DFT results

Calculations on Au1 Cu3 In2 [Amm2] with r²SCAN+SOC yield a density of states within about 0.2 eV of the Fermi energy of 0.218 states/eV per atom. With r2SCAN, we obtain for Hg1 Sb2 [I4_122] (remark: without LO-TO splitting) a highest phonon wavenumber at q = 0 (without LO–TO splitting) of 174 cm-1. Calculations on Ir5 Ru1 [Cmmm] (biaxially strained by +3% in the (001) plane) with HSE06 yield a minimum optical phonon frequency ω_min at the Γ point (imaginary modes negative) of 94.36 cm-1. With PBEsol, we obtain for In1 Lu2 O6 Sn3 [C2/m] a minimum optical phonon frequency ω_min at the Γ point (imaginary modes negative) of 47.19 cm-1. With PET-OMat-S (machine-learned potential), we obtain for Br1 Cl1 H2 K4 [P2/m] (biaxially strained by -1.5% in the (001) plane) a strain energy per atom of 1.047 meV atom⁻¹ and an average in-plane normal stress (+ tensile, − compressive) of -0.386 GPa. Calculations on In2 O6 Si1 Zn1 [R-3] with PBEsol yield a shear modulus (VRH average) of 73.12 GPa, a Young's modulus (Voigt–Reuss–Hill average) of 190.9 GPa, a stiffness matrix element C11 of 317.6 GPa, a stiffness matrix element C12 of 155.3 GPa and a stiffness matrix element C13 of 74.03 GPa. With PBEsol, we obtain for B2 Co2 La1 [I4/mmm] (-3% (001) biaxial strain, out-of-plane dimension fixed) a density of states within about 0.2 eV of the Fermi energy of 0.449 states/eV per atom, a direction-averaged Drude plasma frequency of 4.142 eV, an intraband plasma energy for polarisation parallel to the basal plane of 3.754 eV, a c-axis unscreened plasma energy of 4.826 eV, an orientation-averaged ρλ product of 12.45 10⁻¹⁶ Ω m² and a resistivity–mean free path product in the basal plane of 14.69 10⁻¹⁶ Ω m². With r2SCAN, we obtain for B1 C1 Ga2 Ti6 [C2/m] a mean interatomic distance between carbon and its 6 nearest neighbouring atoms of 2.125 Å and a mean interatomic distance between boron and its 6 nearest neighbouring atoms of 2.178 Å. With r2SCAN, we obtain for L12 Ti3Al [Pm-3m] a density of states within about 0.2 eV of the Fermi energy of 0.972 states/eV per atom, a direction-averaged Drude plasma frequency of 3.288 eV and an orientation-averaged ρλ product of 12.30 10⁻¹⁶ Ω m². Calculations on Pb2Zn3CdO6 [C2] with r2SCAN yield a formation enthalpy of -1.27 eV per atom. Calculations on Al2 Cu1 Ni1 Ti2 Zn2 [P-4m2] with SevenNet-l3i5 (machine-learned potential) yield a cell volume per atom of 14.1 Å^3/atom. Calculations on AgZnSbO4 [I-4] with LDA yield a formation enthalpy of -1.12 eV per atom. With PBEsol, we obtain for ordered Sr0.5Ca0.5Cd [Fm-3m] (lattice parameters set to SrCaAg2 values) a minimum optical phonon frequency ω_min at the Γ point (imaginary modes negative) of 73.12 cm-1, an electron-phonon interaction constant lambda of 0.335 and an electron mean free path at 300 K of 7.865 nm. Experiment gives unstrained MgMoN2 (P63/mmc) a volume of 9.68 Å³/atom (298 K, diffraction). With PET-OMat-S+D3(BJ) (machine-learned potential), we obtain for rocksaline MgMoN2 (uniaxial strain ε = -0.8% along [11-20]) a cell volume per atom of 9.5 Å^3/atom. Calculations on Br1 K1 O6 Pd1 [P312] with SevenNet-0+D3(BJ) (machine-learned potential) yield a K0 of 49 GPa. With PBEsol, we obtain for KClF6 [R-3] (+0.75% uniaxial strain along [11-20]) a strain energy per atom of 0.035 meV atom⁻¹ and a uniaxial stress (+ tensile, − compressive) of 0.111 GPa. Calculations on Ge1 Pt1 Si1 Ti1 [Pmn2_1] with PBEsol yield a formation enthalpy of -0.61 eV per atom. In experiments on Si0.5Ge0.5 (alloy, amorphous), the optical gap is 1.45 eV (film, hydrogenated a-Si,Ge:H, about 50 at.% Ge, glow discharge, Tauc plot). Calculations on ordered Si0.5Ge0.5 [P-6m2] (biaxially strained by -0.5% in the (0001) plane) with r2SCAN yield a calculated band gap Eg of 0.52 eV. Calculations on N2 Y3 [P-3m1] with r²SCAN+SOC yield a formation enthalpy of -1.56 eV per atom. With LDA, we obtain for Ag1 In1 La6 Zn4 [I4/mmm] (lattice parameters set to Y6InAgZn4 values) a density of states within about 0.4 eV of the Fermi energy of 0.823 states/eV per atom. With HSE06, we obtain for ordered Ba0.5Sr0.5Ga2 [F-43m] a cell volume per atom of 24.2 Å^3/atom. With BEEF-vdW, we obtain for Nb2CN [P63/mmc] a density of states within about 0.2 eV of the Fermi energy of 0.383 states/eV per atom. With PBEsol, we obtain for Cu2GaAlS4 [I-4] a highest phonon frequency at q = 0 for the cell used in the calculation of 431.3 cm-1. With rVV10, we obtain for ordered InTe0.5Se0.5 [P1] a cell volume per atom of 31.0 Å^3/atom. Calculations on Au1 In4 Pd1 Sc6 [I4/mmm] with r2SCAN (remark: doubtful: the k-mesh, or the interpolation on it, may be too coarse) yield a unit-cell edge length a of 4.734 Å and a c of 22.71 Å. Calculations on Al1 Ru1 W1 [P3_112] (lattice parameters set to WCuAl values) with WC yield a calculated band gap Eg of 0.00 eV. In experiments on Bi1 Cr1 O3 (C2/c), the band gap is 2.7 eV (approximate value). Calculations on Bi1 Cr1 O3 [R3c] with DSH yield a calculated band gap Eg of 3.85 eV. Experiment gives Nb1 Se2 (P63/mmc) a band gap of 0 eV (a metal, no gap). Calculations on Nb1 Se2 [R-3m] with HSEsol yield a calculated band gap Eg of 0.00 eV. With r2SCAN, we obtain for Br4 Cs2 Mg1 [I4/mmm] a unit-cell edge length a of 5.410 Å, a c of 17.74 Å, a density of 3.900 g cm⁻³, a mean nearest-neighbour (NN) spacing of 2.965 Å and a ⟨dNN⟩ for Br of 2.690 Å. In experiments on InAs (wurtzite, P63mc), the band gap is 0.48 eV (nanostructure, 10 K, polarized photocurrent spectroscopy). Calculations on 2H-InAs (uniaxial strain ε = -1.6% along [0001]) with SCAN0 yield a calculated minimum direct band gap of 1.419 eV. With CHGNet 0.3.0 (machine-learned potential), we obtain for ordered Ga0.5Al0.5As [P3m1] a cell volume per atom of 23.7 Å^3/atom. With HSE06, we obtain for Au1 Li1 Mo1 O4 [I-4] a calculated minimum direct band gap of 3.391 eV.